Calculated properties

- BeRaCl₄ (#88): r2SCAN+rVV10 volume 26 Å³/atom
- Cu3Au-type Ir₃Ta: r2SCAN meta-GGA volume 15 Å³/atom [experiment: volume = 14.67 Å³/atom (diffraction)]
- ZrCrB4 (Cmmm), wavelength: 633, thickness: 10: r2SCAN, from the optical spectrum plasma energy of the free electrons 3.06 eV
- MgLi₂H₄ (#55): a fit to the RPA's screening (on r2SCAN's bands) inverse range of the screening 1.16 Å⁻¹